First-principles data

[r²SCAN with independent particles and HSE06's gap, where absorption reaches 1 per μm] Sr2CaZnGaAsO4 [P4/nmm], gap: HSE06, wavelength: 589, thickness: 500: photon energy at which the absorption coefficient reaches 1 μm⁻¹ = 1.33 eV
[r²SCAN+U+rVV10] Ag₂MnTeO₆ [P6₃22, No. 182]: E_form = -1.1 eV/atom
[HSE06] Mg₂₇Te₁₆Se₇S₄ [R3m, No. 160]: theoretical E_g = 3.0 eV
[r²SCAN] Mn-Fe-Pt compound Mn₂FePt₅ [P4/mmm, No. 123], (1 0 0) facet: E_surf = 2.1 J m-2
[r²SCAN] Ba₂Pd₃PtTl₂In₂ [Pm, No. 6]: magnetization M = 0.0 μB per atom
[HSE06] Sr₂Si₅N₈ [Pnma, No. 62]: theoretical minimum direct energy gap = 4.64 eV; vs measured: Sr2Si5N8 (Pmn21): optical gap 4.4 eV (approximate, reflection spectrum)
[r²SCAN+rVV10, averaged at 300 K] AlAsO₄ [I4₁md, No. 109]: mean hole effective mass m_h* = 1.42 m_0
[r²SCAN] KPt2AgAu2 [Cmmm]: E_form = -0.1 eV/atom
[r²SCAN] Na₃Ca₂SbO₆ [Fddd, No. 70]: crystal density = 3.96 g/cm3, formation energy with respect to competing phases = -32 meV/atom, cohesion energy = 4.57 eV/atom
[PET-MAD] Sc3SiB6 [Pmma], (001) surface: MLIP molecular adsorption energy of H₂O (MLIP-relaxed structures) = -0.54 eV
[r²SCAN] Y3Ga3Ir2O12 [Ia-3d], neutral Ga vacancy, Ga-rich: energy of formation = 4.4 eV
[r²SCAN] Ra₄CuAsS₃ (10-15) [P-3m1, No. 164] (remark: may be polar): E_surf = 0.5 J m-2
[r²SCAN] Cu2InGaPb4 [Ima2], (100) surface, slab: large: r²SCAN adsorption energy of H = 0.74 eV
[r²SCAN] ScZrGe2 [Cmcm]: cell volume per atom = 20 Å³/atom
[r²SCAN] lutetium silver scandium sulfide LuAg₄Sc₃S₈ [R3m, No. 160], (11-20) facet: E_surf = 0.7 J m-2
[HSE06] Lu2S3 [R-3m]: theoretical E_g = 3.1 eV; vs measured: Lu2S3 (R-3c): band gap 3.2 eV
[r²SCAN] barium lanthanum bismuth oxide Ba₂LaBiO₆ [P2₁/c, No. 14]: cell volume per atom = 17 Å³/atom
[r²SCAN] thallium ruthenium oxide Tl₄Ru₄O₁₃ [F-43m, No. 216]: bulk modulus = 150 GPa
[r²SCAN] Rb2MgZn2Si2H10 [P-1], (01-1) surface: valence band maximum below the vacuum level = 5.4 eV
[PBEsol] Ag2Ti4O9 [P-3c1]: crystal density = 5.25 g/cm3, formation energy with respect to competing phases = 68 meV/atom
[HSE06] aluminum hafnium oxide Al₂Hf₂O₇ [Fd-3m, No. 227]: theoretical E_g = 4.8 eV
[r²SCAN] Ni-Ga-Sn compound Ni₃Ga₂Sn [P-6m2, No. 187], (10-10) facet, ISPIN = 1: E_surf = 1.5 J m-2
[r²SCAN] Sc-Ti-Ni-Pt compound ScTi₃Ni₃Pt₉ [C2/m, No. 12], neutral Ni vacancy: change in net spin moment caused by a single vacancy = -0.33 μ_B
[r²SCAN] sodium copper sulfide NaCuS₂ [C2/m, No. 12], (2 0 -3) facet: E_surf = 0.3 J m-2
[r²SCAN+rVV10] delta-AuSn: bulk modulus = 92 GPa
[r²SCAN] Li-Mn-Pt compound LiMnPt₂ [I4/mmm, No. 139]: site magnetic moment (max.) = 4.01 μ_B, magnetisation μ_0M = 0.00 T, abs((N_↑ − N_↓)/(N_↑ + N_↓)) at E_F = 0.00 %, energetic preference for ferromagnetism over the lowest-lying alternative ordering = -128 meV per magnetic atom
[DD-r²SCANH with spin-orbit coupling] barium mercury sulfide BaHgS₂ [Pmc2₁, No. 26]: smallest vertical gap relative to the band gap E_g, both from DD-r2SCANH = 0.07 eV
[r²SCAN] Bi₃CuW₃TeO₁₆ [P1, No. 1]: elastic shear modulus = 40 GPa, elastic modulus = 100 GPa
[r²SCAN+rVV10] OsSbAs (1 1 0) [Pmn2₁, No. 31]: workfunction = 4.9 eV
[r²SCAN] scandium hafnium nitride Sc₃HfN [P6₃/mmc, No. 194]: cell volume per atom = 19 Å³/atom
[r²SCAN] Hf₃Co₂CuInSb₂ [P3m1, No. 156]: crystal density = 10.63 g/cm3, cohesion energy = 4.95 eV/atom
[r²SCAN] MgUHf₂₂O₂₄N₁₆ (0 0 1) [Pm, No. 6]: E_surf = 1.4 J m-2